First-principles data

MgV2O4 (#141), -0.5% (001) biaxial strain | CHGNet 0.3.0 (machine-learned potential) | V/N 11.3 A^3/atom; vs experiment: unstrained MgV2O4 (Fd-3m): volume = 10.66 Å³/atom (diffraction)
Cs2SiP2 (#72) | HSE06@PBE | calculated E_gap 2.08 eV
NaCu3OS (R3m) | MACE-MPA-0 (machine-learned potential) | V/N 18.8 A^3/atom
MgScGaO4 (R3m), -0.8% biaxial strain in the (0001) plane | DFT (LDA) (remark: doubtful) | hole effective mass (harmonic mean over directions) 1.432 m_e
ordered Cd0.25Zn0.75O (#115) | DFT-r2SCAN | V/N 12.9 A^3/atom
Ge2CO2, ultrathin sheet, -3% in-plane biaxial strain | PET-MAD-S 1.6 (machine-learned potential) | lowest optical phonon frequency at Γ (imaginary shown as negative) 171.0 cm-1
TaNb3C4 (Pmmm), +3% uniaxial strain along [001] | DFT-PBEsol | V/N 11.1 A^3/atom
GeC (germanium carbide) (#156), -3% (0001) biaxial strain | DFT-r2SCAN (remark: without LO-TO splitting) | highest-frequency Γ mode without LO–TO splitting 818 cm-1